{"formula": "SNF3", "sg": "Pnma", "xc": "HSE06+D3", "calculated band-gap energy [eV]": 6.4}
{"formula": "Ba2LaTaO6", "sg": "C2/m", "case": "uniaxial [100] strain of -0.5%", "xc": "DFT-HSE06", "calculated band-gap energy [eV]": 5.1}
{"formula": "monteponite (CdO)", "case": "+1.6% (001) biaxial strain", "xc": "WC", "calculated band-gap energy [eV]": 0.0, "lab value": "unstrained CdO (Fm-3m): optical gap = 2.1 eV (mostly optical data, may exceed electronic gap)"}
{"formula": "ZrTiN2H2", "sg": "P4mm", "xc": "DFT-r2SCAN", "calculated band-gap energy [eV]": 0.0}
{"formula": "TeO2", "sg": "P4_2/mbc", "xc": "HSE06+D3", "remark": "doubtful: two programs disagree under rev-vdW-DF2", "calculated band-gap energy [eV]": 4.8, "lab value": "TeO2 (amorphous): optical gap = 3.79 eV (UV optical absorption)"}
{"formula": "Be2SnGePAs3", "sg": "P1", "xc": "DFT-HSE06", "calculated band-gap energy [eV]": 1.4}
{"formula": "IrIn2BiO8", "sg": "Cmmm", "case": "+1.6% (001) biaxial strain", "xc": "TPSS", "calculated band-gap energy [eV]": 0.0}
{"formula": "Rb2PbHfSe4", "sg": "P1", "xc": "evGW0@r²SCAN", "calculated band-gap energy [eV]": 2.1}
{"formula": "CaS2C2O6F6", "sg": "R-3", "case": "+1.2% (0001) biaxial strain", "xc": "GW (G0W0@HSE06)", "calculated band-gap energy [eV]": 10.6}
{"formula": "C4N5Te3", "sg": "P-1", "xc": "HSE06+D3(BJ)", "calculated band-gap energy [eV]": 0.0}
{"formula": "La4Co3Zn", "sg": "Pmm2", "xc": "PBEsol+DMFT", "calculated band-gap energy [eV]": 0.0}
{"formula": "Ru3Co4Sn2", "sg": "P-3m1", "xc": "PBEsol+DMFT", "remark": "not the ground state", "calculated band-gap energy [eV]": 0.0}
{"formula": "Ta4Ru2NiAl9", "sg": "P4mm", "case": "-4.5% (001) biaxial strain", "xc": "LDA+SOC", "calculated band-gap energy [eV]": 0.0}
{"formula": "HSF", "sg": "P2_12_12_1", "xc": "mBJ", "calculated band-gap energy [eV]": 4.5}
{"formula": "In2Ga2BAs5", "sg": "C2", "xc": "DFT-HSE06", "calculated band-gap energy [eV]": 0.7}
{"formula": "GeSc2HfO6", "sg": "P-6m2", "case": "in the unit cell of CdSc2HfO6", "xc": "vdW-DF-cx", "calculated band-gap energy [eV]": 0.0}
{"formula": "cubic BaTiO3", "case": "-2.4% (001) biaxial strain", "xc": "GW (G0W0@PBE)", "calculated band-gap energy [eV]": 3.1, "lab value": "unstrained BaTiO3 (Pm-3m): band gap = 3.41 eV (thermal gap from high-temperature equilibrium conductivity (above 600 C), conductivity minimum vs PO2)"}
{"formula": "LiKSO4", "sg": "I-4", "case": "on the lattice of LiAgSO4", "xc": "DFT-HSE06", "calculated band-gap energy [eV]": 7.7}
{"formula": "Ti2Tl3", "sg": "Fdd2", "xc": "MGGAC", "calculated band-gap energy [eV]": 0.0}
{"formula": "CdSc2SnO6", "sg": "R3", "xc": "r²SCANh", "calculated band-gap energy [eV]": 4.1}
{"formula": "Hf6Ga2B", "sg": "P4/mmm", "xc": "MS2", "calculated band-gap energy [eV]": 0.0}
{"formula": "MgLa2TaO6", "sg": "R-3", "case": "-2% (11-20) biaxial strain", "xc": "DFT-PBEsol", "calculated band-gap energy [eV]": 0.0}
{"formula": "Ru2In3Pb", "sg": "Pmna", "xc": "DFT-r2SCAN", "calculated band-gap energy [eV]": 0.0}
{"formula": "chalcopyrite CdGeAs2", "sg": "I-42d", "case": "at 2 GPa", "xc": "GW (G0W0@HSE06)", "calculated band-gap energy [eV]": 0.8, "lab value": "CdGeAs2 (I-42d) at ambient pressure: band gap = 0.53 eV"}
{"formula": "Nb2NiSb", "sg": "P21/m", "xc": "DFT-PBEsol", "calculated band-gap energy [eV]": 0.0}
{"formula": "Ga2AlN2P", "sg": "Imm2", "case": "-0.5% (010) biaxial strain", "xc": "DFT-HSE06", "calculated band-gap energy [eV]": 1.1}
{"formula": "Mo7RhNi2", "sg": "P3m1", "case": "in the unit cell of Ru7RhNi2", "xc": "DFT-PBEsol", "calculated band-gap energy [eV]": 0.0}
{"formula": "Y2FeCoGe4", "sg": "P1", "xc": "r²SCAN+rVV10", "calculated band-gap energy [eV]": 0.0}
{"formula": "Zr3Si2GeN8", "sg": "Cm", "case": "10 GPa", "xc": "GW (G0W0@PBEsol)", "calculated band-gap energy [eV]": 1.2}
{"formula": "Ca2NiN2", "sg": "C2/m", "case": "uniaxial [010] strain of -0.5%", "xc": "optB88-vdW", "calculated band-gap energy [eV]": 0.0}
{"formula": "KCdBiBr6", "sg": "P312", "xc": "DFT-PBEsol", "calculated band-gap energy [eV]": 3.4}
{"formula": "PbCuAsS4", "sg": "I-4", "case": "I-4 ordered phase, 100% dissimilar pairs", "xc": "DFT-HSE06", "calculated band-gap energy [eV]": 2.2}